Calculated properties

formula & symmetry & case & functional & remark & result & expt. \\
\hline
P$_{2}$Se$_{5}$ & P2$_{1}$/c & on the r2SCAN+rVV10 structure & PBEsol-1/2 & - & calculated band gap 1.2 eV & - \\
rutile MgF2 & P42/mnm & - & r2SCAN0 & of the electrons alone, at long wavelengths & refractive index n 1.37; double refraction 0.0116 & refractive index = 1.39 (at 633 nm), size of the birefringence = 0.012 (single crystal, at 589.3 nm) \\
livingstonite (HgSb$_{4}$S$_{8}$) & - & - & revPBE+D3 & of the electrons alone, at long wavelengths & refractive index n 3.69; double refraction 0.538 & - \\
Na$_{2}$W$_{2}$O$_{7}$ & Cmce & - & r2SCAN+D3 & - & unit-cell edge length a 7.201 Å; unit-cell parameter b 11.788 Å; unit-cell parameter c 14.613 Å & a = 7.216, b = 11.899, c = 14.716 Å (diffraction, on the paper's own axes) \\
NaYTe$_{4}$O$_{10}$ & P4$_{2}$/nbc & - & r2SCAN+D4 & - & E$_{form}$ -1.7 eV/atom & - \\
SrFe2As2 & I4/mmm & - & DFT-HSE06 & - & spin magnetic moment μ$_{S}$ on the iron atom 3.24 μ_B & ordered moment = 0.94 μB (for Fe) \\
orthorhombic ZnSb & - & - & B3LYP & - & calculated band gap 0.8 eV & band gap = 0.5 eV (orthorhombic, indirect) \\
CsTa3O6(SeO3)2 & P-3m1 & - & HSEsol & - & calculated lowest direct bandgap 4.18 eV & - \\